Computed values

| crystal | symmetry | system | method | volume [Å³/atom] | measured |
|---|---|---|---|---|---|
| orthorhombic Mn | Fmmm, #69 | under an applied pressure of 10 GPa | PET-OMat-S (machine-learned potential) | 10.5 | Mn (I-43m) at ambient pressure: volume = 12.20 Å³/atom (diffraction) |
| Ba4HfZrTi2O12 | Amm2 | +2% biaxial strain in the (100) plane | PET-OMat-S (machine-learned potential) | 14.7 | - |
| orthorhombic hafnium niobium carbide HfNbC$_2$ | Fmmm, #69 | - | PET-OMat-S (machine-learned potential) | 11.9 | - |
| 4H-SiC | P63mc | - | GGA-PBEsol | 10.4 | SiC (R3m): volume = 10.33 Å³/atom (diffraction) |
| hexagonal niobium molybdenum sulfide NbMoS$_4$ | P-6m2, #187 | - | PBE+D3(BJ) | 17.9 | - |
| tetragonal Al-Rh compound AlRh$_2$ | I4/mmm, #139 | - | AM05 | 13.4 | - |
| In2Au2SbAs2P | Pmm2 | - | GGA-PBE | 27.2 | - |
| LiCl | P63mc | - | PET-OMat-S (machine-learned potential) | 20.9 | LiCl (Fm-3m): volume = 17.00 Å³/atom (diffraction) |